DFT results

When Sn2P2S6 (Pc) is measured, a = 6.523 Å (293 K, X-ray powder diffraction, on the paper's own axes).
Task: estimate the RPBE result for ferroelectric Sn2P2S6 (remark: it relaxed far from the starting structure).
Answer: cell length a 6.851 angstrom, cell length b 9.094 angstrom, lattice parameter c 14.298 angstrom and lattice parameter β 125.17 degrees

Measurements on HfRu (Pm-3m) find a volume of 16.77 Å³/atom (diffraction).
Q: What does vdW-DF-cx give for B2 HfRu [Pm-3m]?
A: The average volume per atom is 16.5 Å³/atom.

Q: What does LAK give for orthorhombic RbY(TeO3)2 [Pnma]?
A: The computed smallest direct band-gap energy Eg,dir is 3.62 eV.

In experiments on SiC (F-43m), the volume is 10.35 Å³/atom (diffraction).
Q: What does LAK give for beta-SiC?
A: The average volume per atom is 10.4 Å³/atom.